Computed values

| compound | symmetry | system | experiment | functional | result |
|---|---|---|---|---|---|
| tetragonal spinel trimanganese tetroxide | - | - | - | r2SCAN meta-GGA | shear modulus 48 GPa; Young's modulus 130 GPa |
| AlTi2V2N3 | P6_3/mmc | no spin | - | r2SCAN meta-GGA | shear modulus 151 GPa; Young's modulus 371 GPa |
| Fe2GeO5 | P-1 | - | - | r²SCAN+U | net moment 0.00 μB/atom |
| GaZrN2 | P4/mmm | - | - | r2SCAN meta-GGA | shear modulus 98 GPa; Young's modulus 255 GPa |
| chalcopyrite zinc silicon nitride | - | - | - | r2SCAN meta-GGA | density 4.93 g/cm³; energy above competing phases 7 meV/atom; cohesive energy 4.89 eV/atom |
| MnAl5 | C2/m | - | - | PBEsol+DMFT at 600 K with a fixed double counting, paramagnetic | paramagnet's gap by DMFT 0.0 eV; mass enhancement by DMFT 3.31; electronic heat capacity coefficient γ by DMFT, per formula unit 47.1 mJ/(mol K²); instantaneous local moment by DMFT 2.662 μB; lasting local moment by DMFT 1.98 μB |
| InSiS3 | P-31m | - | - | GW (G0W0 from r²SCAN) | calculated band gap 3.02 eV |
| beta-YDS | - | - | - | r2SCAN meta-GGA | calculated band gap 5.45 eV |
| LiMo2O4 | Imma | - | - | r²SCAN+U | largest atomic moment 1.68 μB; magnetisation 0.00 T; lead of parallel spins over the best other order -103.8 meV per magnetic atom |
| C14 Laves phase ScTc2 | P63/mmc | (10-11) surface | - | r2SCAN meta-GGA | surface energy 2.42 J/m2 |
| Hf4CN3 | R-3m | - | - | r2SCAN meta-GGA | volume 11.8 Å³/atom |
| MnIrSi | Pnma | - | - | r2SCAN meta-GGA | density 10.71 g/cm³; energy above competing phases -124 meV/atom; cohesive energy 5.71 eV/atom; states at Fermi level 0.05 per eV per atom |
| Th4CSe3 | Cmmm | - | - | r2SCAN meta-GGA | net moment 0.00 μB/atom |
| MgVP4O12 | C2/c | - | - | HSE06 hybrid DFT | energy of formation -2.45 eV/atom |
| CoAs2O4 | P42/mbc | - | - | r²SCAN+U | density 4.56 g/cm³; energy above competing phases -13 meV/atom |
| wurtzite cobalt monoxide | P6_3mc | - | CoO (cubic, Fm-3m): density = 6.45 g/cm³ (298 K) | r²SCAN+U+rVV10 | density 5.26 g/cm³; energy above competing phases 26 meV/atom |
| B2 VMn | - | - | - | r2SCAN meta-GGA | density 6.68 g/cm³; energy above competing phases -57 meV/atom; cohesive energy 4.17 eV/atom; states at Fermi level 0.62 per eV per atom |
| Ga2SiTe | I-42d | - | - | r²SCAN+rVV10 | energy of formation -0.18 eV/atom |
| MgMoO4 | P-1 | - | MgMoO4 (C2/m): formation enthalpy = -1400 kJ/mol (298 K, Kubaschewski's thermochemical tables) | r2SCAN meta-GGA | energy of formation -2.49 eV/atom |
| TaMoN | P4/nmm | - | volume = 12.34 Å³/atom (diffraction) | the RPA on the volume (on r²SCAN's orbitals) | volume by the RPA 12.26 Å³ per atom |
| Heusler Co2TiAl | Fm-3m | - | formation enthalpy = -220 kJ/mol (powder, 298 K, high-temperature direct synthesis calorimetry) | r2SCAN meta-GGA | energy of formation -0.60 eV/atom |
| AlV2O4 | Fd-3m | (211) face | - | r2SCAN meta-GGA | surface energy 1.93 J/m2 |
| Ti2SbP | P6_3/mmc | - | - | r2SCAN meta-GGA | shear modulus 77 GPa; Young's modulus 190 GPa |
| ZnMo2O4 | Fd-3m | - | - | r²SCAN+U | bulk modulus 169 GPa |